{"compound": "wurtzite AlN", "space_group": "P63mc", "system": "+0.5% biaxial strain in the (10-10) plane", "method": "GGA-PBEsol", "average volume per atom [Å³ per atom]": 10.6, "measured": "unstrained AlN (P63mc): volume 10.43 Å³/atom (diffraction)"}
{"compound": "rhombohedral ordered Sn0.5Ge0.5S0.5Se0.5", "space_group": "#160", "method": "GGA-PBEsol", "average volume per atom [Å³ per atom]": 22.8}
{"compound": "trigonal lithium zirconium nitride (Li2ZrN2)", "space_group": "#164", "system": "+0.8% equibiaxial strain in (0001)", "method": "GGA-PBEsol", "average volume per atom [Å³ per atom]": 10.1}
{"compound": "cubic LiAlSi", "space_group": "#216", "system": "-1% equibiaxial strain in (110)", "method": "MACE-MPA-0 (machine-learned potential)", "average volume per atom [Å³ per atom]": 17.0, "measured": "unstrained LiAlSi (F-43m): volume 17.38 Å³/atom (diffraction)"}
{"compound": "α-germanium telluride", "space_group": "#160", "system": "-2.4% equibiaxial strain in (0001)", "method": "PET-OMAD-S (machine-learned potential)", "average volume per atom [Å³ per atom]": 25.6, "measured": "unstrained GeTe (Fm-3m): volume 27.16 Å³/atom (diffraction)"}
{"compound": "cadmium telluride (CdTe)", "method": "GGA-PBEsol", "average volume per atom [Å³ per atom]": 34.4, "measured": "volume 34.01 Å³/atom (diffraction)"}
{"compound": "tetragonal Ca2ZnP2", "space_group": "#139", "method": "GGA-PBEsol", "average volume per atom [Å³ per atom]": 25.0}
{"compound": "tetragonal ordered Ti0.25Zr0.75N", "space_group": "#123", "method": "GGA-PBE", "average volume per atom [Å³ per atom]": 11.6}
{"compound": "NaCl-type barium selenide", "method": "PBE+D3(BJ)", "average volume per atom [Å³ per atom]": 35.8, "measured": "volume 35.94 Å³/atom (diffraction)"}
{"compound": "trigonal ordered Sc0.5Ga0.5N", "space_group": "#156", "method": "GGA-PBEsol", "average volume per atom [Å³ per atom]": 12.8}
{"compound": "tetragonal PbSiO4", "space_group": "#109", "method": "r²SCAN", "average volume per atom [Å³ per atom]": 10.9}
{"compound": "zinc blende cadmium selenide", "system": "+1.6% equibiaxial strain in (001)", "method": "vdW-DF-cx", "average volume per atom [Å³ per atom]": 29.0, "measured": "unstrained CdSe (P63mc): volume 28.05 Å³/atom (diffraction)"}
{"compound": "hcp Hf", "space_group": "P63/mmc", "system": "at 1.5 GPa", "method": "MS2", "average volume per atom [Å³ per atom]": 21.4, "measured": "Hf (P63/mmc) at ambient pressure: volume 22.38 Å³/atom (diffraction)"}
{"compound": "rhombohedral ordered Ge0.125Si0.875", "space_group": "#160", "method": "PET-OMAD-S (machine-learned potential)", "average volume per atom [Å³ per atom]": 20.3}
{"compound": "AlNbC2", "space_group": "R-3m", "method": "PET-OMat-S (machine-learned potential)", "average volume per atom [Å³ per atom]": 10.7}
{"compound": "hexagonal LaCu2", "space_group": "#191", "method": "optB88-vdW", "average volume per atom [Å³ per atom]": 20.8, "measured": "volume 20.76 Å³/atom (diffraction)"}
{"compound": "tetragonal zirconium monosulfide (ZrS)", "space_group": "#129", "method": "GGA-PBEsol", "average volume per atom [Å³ per atom]": 17.3, "measured": "volume 19.88 Å³/atom (diffraction)"}
{"compound": "zinc-blende GaP", "space_group": "F-43m", "method": "PBE+D3(BJ)", "average volume per atom [Å³ per atom]": 20.3, "measured": "volume 20.24 Å³/atom (diffraction)"}
{"compound": "hexagonal close-packed titanium", "system": "-0.8% equibiaxial strain in (0001)", "method": "r²SCAN", "average volume per atom [Å³ per atom]": 17.1, "measured": "unstrained Ti (P63/mmc): volume 17.66 Å³/atom (diffraction)"}
{"compound": "aluminum antimonide (AlSb)", "method": "GGA-PBE", "average volume per atom [Å³ per atom]": 30.3, "measured": "volume 28.86 Å³/atom (diffraction)"}
{"compound": "CaF2-type platinum dialuminide", "system": "+4.5% equibiaxial strain in (110)", "method": "GGA-PBEsol", "average volume per atom [Å³ per atom]": 17.4, "measured": "unstrained PtAl2 (Fm-3m): volume 17.20 Å³/atom (diffraction)"}
{"compound": "NaNCO", "space_group": "R3m", "system": "+1.2% biaxial strain in the (0001) plane", "method": "LDA", "average volume per atom [Å³ per atom]": 13.2, "measured": "unstrained NaNCO (R3m): volume 13.93 Å³/atom (diffraction)"}
{"compound": "tetragonal TiRu2Ta", "space_group": "#123", "method": "PET-OMat-S (machine-learned potential)", "average volume per atom [Å³ per atom]": 15.3}
{"compound": "rock salt sodium fluoride", "system": "uniaxial [110] strain of -3%", "method": "GGA-PBE", "average volume per atom [Å³ per atom]": 12.8, "measured": "unstrained NaF (Fm-3m): volume 12.44 Å³/atom (303 K, diffraction)"}
{"compound": "CuPt-ordered In0.5Al0.5P", "space_group": "#160", "method": "PET-MAD-S 1.6 (machine-learned potential)", "average volume per atom [Å³ per atom]": 23.0}
{"compound": "NaCl-type calcium sulfide", "method": "r²SCAN", "average volume per atom [Å³ per atom]": 23.2, "measured": "volume 23.03 Å³/atom (diffraction)"}
{"compound": "hexagonal ordered Si0.5Ge0.5", "space_group": "#187", "system": "+3.6% equibiaxial strain in (0001)", "method": "GFN1-xTB (tight binding)", "average volume per atom [Å³ per atom]": 24.5}
{"compound": "trigonal VNbCN", "space_group": "#156", "method": "r²SCAN", "average volume per atom [Å³ per atom]": 9.8}
{"compound": "trigonal Cs2PtC2", "space_group": "#164", "method": "WC", "average volume per atom [Å³ per atom]": 27.7, "measured": "volume 28.71 Å³/atom (diffraction)"}
{"compound": "tetragonal Nb3Ru2Al", "space_group": "#123", "method": "GGA-PBEsol", "average volume per atom [Å³ per atom]": 15.9}
{"compound": "rhombohedral germanium carbide (GeC)", "space_group": "#166", "method": "PBE+D3(BJ)", "average volume per atom [Å³ per atom]": 12.5}
{"compound": "trigonal Sn3Se2Te", "space_group": "#164", "method": "r²SCAN", "average volume per atom [Å³ per atom]": 28.7}